Simulation summary

| Compound | Symmetry | Functional | Volume [Å³/atom] | experiment |
|---|---|---|---|---|
| GeSi13C14 | P3 | r2SCAN+rVV10 | 10.4 | - |
| NiAs-type MnSb | P63/mmc | r2SCAN meta-GGA | 21.6 | volume 21.57 Å³/atom (diffraction) |
| Mo3CrC4 | P-6m2 | r2SCAN meta-GGA | 9.8 | - |
| K2Gd2Y2O3NI5 | C2/m | HSEsol | 26.2 | - |
| Mg8Sn3Se14 | P2/c | r2SCAN+rVV10 | 22.7 | - |
| Ni3Zr8IrN8Se8 | R-3m | r2SCAN meta-GGA | 15.7 | - |
| α-Fe2O3 | R-3c | HSE06 hybrid DFT | 10.0 | volume 10.06 Å³/atom (diffraction) |
| Ru2ZrAl | Fm-3m | r2SCAN meta-GGA | 15.3 | - |
| In2S3 | R-3c | DFT (PBEsol) | 22.0 | volume 21.83 Å³/atom (diffraction) |
| ordered GaSb0.5P0.5 | I-42d | r2SCAN meta-GGA | 24.1 | - |
| Ag3Ge5As6 | I-43m | r2SCAN meta-GGA | 22.0 | - |
| Sc2Zr4Pb2C5 | P-3m1 | r2SCAN meta-GGA | 16.1 | - |